DFT results

Formula & Symmetry & System & expt. & Theory & Remark & Result \\
\hline
Cu₃AgO₄ & Pmmm & - & - & OFR2 & - & density of states within about 0.4 eV of the Fermi energy 0.528 states/eV per atom \\
CsMnBr3 & P63/mmc & - & C33 = 39.3 GPa (single crystal, 298 K, ultrasonic phase comparison) & HSE06 & not the ground state & isotropic shear modulus μ (Hill approximation) 3.88 GPa; Hill-averaged Young's modulus 10.52 GPa; elastic constant C11 21.08 GPa; elastic constant C12 7.38 GPa; elastic constant C13 4.05 GPa; elastic constant C33 37.59 GPa \\
Ta2PdS6 & C2/m & Si substituting for S (site 3 of 3), 1 in 18 & - & rVV10 & - & substitution energy 2.52 eV \\
CuAgIrBr₆ & R3 & - & - & rVV10 & - & V/N 25.6 A^3/atom \\
Ni₂V₂O₇ & C2/c & - & Ni2V2O7 (P21/c): volume = 11.33 Å³/atom (diffraction) & MACE-MPA-0 (machine-learned potential) & not the ground state & V/N 13.6 A^3/atom \\
CdHg₂SeO₆ & P1̄ & chlorine atom occupying an oxygen lattice site (site 1 of 6), on 1 of 24 sublattice sites & - & r2SCAN+D3(BJ)-ATM & doubtful: it includes the strain energy of another functional's geometry & substitution energy 1.71 eV \\
V3Cr2Al2 & R-3m & - & - & GAM & doubtful & density of states within about 0.4 eV of the Fermi energy 0.814 states/eV per atom; near-E_F spin polarization 9.60 %; maximum local spin moment 1.910 Bohr magnetons \\
TlCdAsBr₆ (112̄0) surface & P312 & 6.9 Å thick film & - & HISS+SOC & - & ionization energy 7.63 eV \\